Simulation summary

| Compound | Space group | Case | experiment | Method | Incompressibility [GPa] |
|---|---|---|---|---|---|
| orthorhombic Os5PdRe4 | #38 | - | - | r2SCAN meta-GGA | 395 |
| monoclinic calcium metavanadate (CaV2O6) | #12 | - | bulk modulus 49.1 GPa (powder, high-pressure synchrotron X-ray diffraction) | r2SCAN meta-GGA | 62 |
| monoclinic AgBiCdO4 | #10 | non-spin-polarized | - | r²SCAN+rVV10 | 77 |
| rhombohedral C5TiW4 | #160 | - | - | r2SCAN meta-GGA | 372 |
| rhombohedral BiRbSe2 | #166 | - | - | r²SCAN+rVV10 | 38 |
| rhombohedral iridium trifluoride (IrF3) | #167 | non-spin-polarized | - | r2SCAN meta-GGA | 67 |
| SrIrIn2 | Cmcm | - | - | r2SCAN meta-GGA | 61 |
| tetragonal CdF4Pb | #123 | - | - | r2SCAN meta-GGA | 93 |
| orthorhombic IrNiTa | #44 | - | - | r2SCAN meta-GGA | 269 |
| orthorhombic Au5La3Rh | #38 | - | - | r2SCAN meta-GGA | 79 |
| cubic Cu2MgZr | #225 | - | - | DFT (PBE) | 101 |
| tetragonal barium tritelluride (BaTe3) | #113 | - | - | r2SCAN meta-GGA | 26 |
| tetragonal F6Li2RbY | #123 | - | - | r2SCAN meta-GGA | 77 |
| BaSrMo2O6 | P4/mmm | no spin | - | r2SCAN meta-GGA | 198 |
| hexagonal GaScZn | #186 | - | - | r2SCAN meta-GGA | 91 |
| tetragonal CaCuF4 | #140 | - | - | r2SCAN meta-GGA | 88 |
| hexagonal Al3GdPd2 | #191 | - | - | DFT (PBE) | 111 |
| B2 RuTi | #221 | - | - | r2SCAN meta-GGA | 231 |
| MnIrGe | Pnma | - | - | r2SCAN meta-GGA | 148 |
| orthorhombic nickel tellurite (NiTeO3) | #62 | - | - | r2SCAN meta-GGA | 118 |
| orthorhombic NiPd3Pt2Si3 | #38 | - | - | DFT (PBE) | 188 |
| Pt3Tl4Bi2 | I4/mcm | - | - | r2SCAN meta-GGA | 75 |
| Rb2PtO2 | Immm | no spin | - | r2SCAN meta-GGA | 63 |
| CaEuS2 | P4/mmm | - | - | r2SCAN meta-GGA | 57 |
| YbOsIrB2 | C2/c | - | - | r2SCAN meta-GGA | 197 |
| rhombohedral S8Sc3Tm3 | #166 | - | - | DFT (PBE) | 88 |
| rhombohedral Ir3Te8 | #148 | - | - | r2SCAN meta-GGA | 75 |
| TlZrSe2 | P63/mmc | no spin | - | r2SCAN meta-GGA | 54 |
| LiMgAuSn | F-43m | no spin | - | r2SCAN meta-GGA | 71 |
| monoclinic CuLiO2 | #12 | - | - | r2SCAN meta-GGA | 92 |
| tetragonal GaNbTe | #139 | - | - | r2SCAN meta-GGA | 43 |
| Sc3ZnC4 | Immm | - | - | r2SCAN meta-GGA | 159 |